Computed values

Calculations on KNbI₃Br₃ (space group R3m) with HSE06 yield a theoretical least direct gap of 1.27 eV. Calculations on A15 Nb₃Pt (space group Pm-3n) with r2SCAN yield a formation energy of -0.46 eV per atom. Calculations on NaPt₄Bi (space group F-43m) with r2SCAN yield a theoretical band gap of 0.00 eV. Calculations on Ta3S2 (space group Aem2) with r2SCAN yield a magnetic moment of 0.00 μB per atom. Calculations on ordered Na₀.₂Li₀.₈F (space group C2/m) with r2SCAN yield a density of 2.73 g/cm³, an energy above competing phases of 33 meV/atom and a cohesive energy of 4.27 eV/atom. Calculations on VRu2Be (space group Fm-3m) with r2SCAN yield a density of 8.98 g/cm³, a cohesive energy of 5.67 eV/atom and a states at Fermi level of 0.77 per eV per atom. With r2SCAN, we obtain for Ca(N₃)₂ (calcium azide) (space group Fd-3m) a volume of 73.1 Å³ per atom. With r2SCAN, we obtain for LiMn₂N₂ (space group R-3m) a formation energy of -0.56 eV per atom. Calculations on hexagonal K3Bi (space group P63/mmc) with r2SCAN+rVV10 yield a formation energy of -0.51 eV per atom. Experimentally, it has a formation enthalpy of -226.5 kJ/mol. With r2SCAN, we obtain for LiMoAs₂O₇ (space group C2) a largest atomic moment of 1.66 μB, a magnetisation of 0.00 T and a lead of parallel spins over the best other order of -7 meV per magnetic atom. Calculations on MnO₂ (manganese dioxide) (space group I4₁/amd) with r2SCANh yield a volume of 10.0 Å³ per atom. Measurements on MnO2 (P42/mnm) find a volume of 9.21 Å³/atom (diffraction). Calculations on Mn₂FeO₄Br (space group P4/nmm) with PBE yield a density of 3.75 g/cm³, an energy above competing phases of 101 meV/atom and a cohesive energy of 4.62 eV/atom. Calculations on Na₂Mn₃F₁₂ (space group P312) with r2SCAN+U yield a volume of 12.3 Å³ per atom. Calculations on LiCoPO₄ (lithium cobalt phosphate) (space group Pnma) with r2SCAN+U yield a gain of a spin spiral over the lowest collinear order of 0.0 meV per magnetic atom, a share of a twist's cost that competing couplings take away of 85 %, an angle from collinear of the spiral's nearest spins that turn of 0.00 ° and a twist of the spin spiral of 0 ° per nm. Calculations on MnNb₂O₆ (manganese niobate) (space group R3) with PBE yield a density of 4.83 g/cm³ and a cohesive energy of 6.43 eV/atom. In the lab, MnNb2O6 (columbite, Pbcn) shows a density of 5.26 g/cm³ (pycnometry). Calculations on O2-LiCoO2 (space group P63mc) with r2SCAN+rVV10 yield a density of 5.12 g/cm³, an energy above competing phases of 22 meV/atom and a cohesive energy of 4.85 eV/atom. Measurements on LiCoO2 (α-NaFeO2 type, R-3m) find a density of 5.16 g/cm³. With PBE, we obtain for TbPtSb (space group F-43m) (remark: 4f moments left out) a magnetic moment of 0.00 μB per atom. Calculations on Ta₂VRu₃ (space group Cmmm) with PBE yield a theoretical band gap of 0.00 eV. Calculations on Mg₂SiSe₄ (space group I-4) with HSEsol yield a theoretical least direct gap of 3.32 eV, a density of 3.74 g/cm³ and an energy above competing phases of 76 meV/atom. With r2SCAN linear response, we obtain for CaCoN (space group P4/mmm) (transition: Néel) a Curie-Weiss temperature by linear response of -701 K, a magnon bandwidth by linear response of 581 meV and a magnon speed by linear response of 286.7 km/s. Calculations on Sr₃CdPb₂ (space group P-3m1) with r2SCAN yield a volume of 33.7 Å³ per atom. With PBE, we obtain for TiNb₄Si₃ (space group I4/mcm) a density of 6.59 g/cm³, an energy above competing phases of 22 meV/atom, a cohesive energy of 6.55 eV/atom and a states at Fermi level of 0.66 per eV per atom. Calculations on Th₂MnAl₄ (space group Cmcm) with r2SCAN yield a volume of 22.2 Å³ per atom. Calculations on Zr3Cr4Ge4 (space group I4/mmm) with r2SCAN yield a formation energy of -0.48 eV per atom. With r2SCAN0, we obtain for CsCl-type cesium bromide a theoretical least direct gap of 6.77 eV, a density of 4.41 g/cm³ and an energy above competing phases of -308 meV/atom. Measurements on CsBr (Pm-3m) find a band gap of 7.3 eV and a density of 4.4 g/cm³ (CsCl type). With r2SCAN+rVV10, we obtain for CdMnS₂ (space group R3m) a magnetic moment of 0.00 μB per atom. With PBE, we obtain for ThOF₂ (thorium oxydifluoride) (space group P2₁/c) a density of 7.62 g/cm³ and a cohesive energy of 6.91 eV/atom. In the lab, ThOF2 (phase not stated) shows a density of 9.1 g/cm³. Calculations on monoclinic neodymia with the free ion's multiplets yield a free f ion's effective moment at 300 K of 3.7 μB. Calculations on TiVMo2C4 (space group P-3m1) with r2SCAN yield a magnetic moment of 0.00 μB per atom. Calculations on Be₃NbN₃ (space group P-6m2) with r2SCAN yield a volume of 7.9 Å³ per atom. With r2SCAN, we obtain for Li7Sn2 (space group P-3m1) a magnetic moment of 0.00 μB per atom. Calculations on tetragonal CsPb₂Br₅ with r2SCAN+rVV10 yield a density of 5.88 g/cm³, an energy above competing phases of -17 meV/atom and a cohesive energy of 3.14 eV/atom.